First-principles data

r²SCAN+rVV10 run on GaInMgS4 [I-4] finished: net moment = 0.00 μB/atom
r²SCAN+rVV10 run on Rb2CuRhCl6 [P-3m1] finished: lowest optical vibration at Γ = 55 cm⁻¹, highest vibration at Γ, with the longitudinal shift = 322 cm⁻¹
DD-r²SCANH with spin-orbit coupling run on AgBe2InTe4 [I-4] finished: calculated band gap = 1.54 eV
DFT-r2SCAN run on RuY2 [Pnma] finished: volume = 24.1 Å³/atom
DFT-r2SCAN run on LaGeAsO6 [P312] finished: volume = 12.3 Å³/atom
DFT-r2SCAN run on Sn2NiLi2 [I41/amd] finished: redness a* less yellowness b* = 1
the Bethe-Salpeter equation for an X-ray absorption spectrum (on r²SCAN's bands) run on NH4OF5 [C2] finished: cross-section at the first peak of the N K edge by the Bethe-Salpeter equation = 17.374 Mb
r²SCAN, harmonic run on ferroelectric TaLiO3 finished: lowest optical phonon at Γ (negative if imaginary) by r2SCAN = 145 cm⁻¹, highest phonon at Γ without the LO shift by r2SCAN = 917 cm⁻¹, lowest phonon among the waves that double the cell (negative if imaginary) by r2SCAN = 76 cm⁻¹, most imaginary phonon (negative, or 0 if there is none) by r2SCAN = 0 cm⁻¹, top of the phonon spectrum by r2SCAN = 917 cm⁻¹, mean phonon frequency by r2SCAN = 374 cm⁻¹
DFT-r2SCAN run on L10 CuAu [P4/mmm] finished: volume = 14.5 Å³/atom; vs observed: volume 14.39 Å³/atom (diffraction)
DFT-PBEsol run on NbScMg2O6 [R3] finished: net moment = 0.00 μB/atom
r²SCAN+rVV10 run on Bi2SeCl [R-3m] finished: energy of formation = -0.57 eV/atom
DFT-r2SCAN run on Ta2ZnO6 [R3] finished: volume = 12.1 Å³/atom; vs observed: Ta2ZnO6 (Pbcn): volume 11.32 Å³/atom (diffraction)
DFT-PBEsol run on NaPtH2 [P4/mmm] finished: resistivity at 300 K of a square wire 8 nm wide = 6.4 μΩ cm
r²SCAN with spin-orbit coupling run on SnCdLi2Te4 [I-4] finished: split-off energy of the valence edge in r2SCAN = 0.821 eV, spin splitting at the valence edge in r2SCAN = 1 meV, Rashba coefficient of the valence edge in r2SCAN = 0.10 eV Å, share of the valence edge's spins on one axis in r2SCAN = 50 %, overall share of the valence edge's spins on one axis in r2SCAN = 50 %
G0W0 from r²SCAN (with r²SCAN's spin-orbit coupling added) run on BiTlO2 [C2/c] finished: calculated least direct gap by G0W0 with spin-orbit coupling = 3.03 eV, calculated excess of the least direct gap over the band gap by G0W0 with spin-orbit coupling = 0.91 eV
DFT-r2SCAN run on Tc2Os7C [P-6m2] finished: energy of formation = -0.02 eV/atom